{"formula": "AgAu7In2Bi2", "sg": "C2/m", "xc": "r2SCAN meta-GGA", "theoretical band gap [eV]": 0.00}
{"formula": "C12H14N4O5", "sg": "P-1", "expt.": "volume 9.66 Å³/atom (150 K, diffraction)", "xc": "r2SCAN+rVV10", "volume [Å³/atom]": 9.1}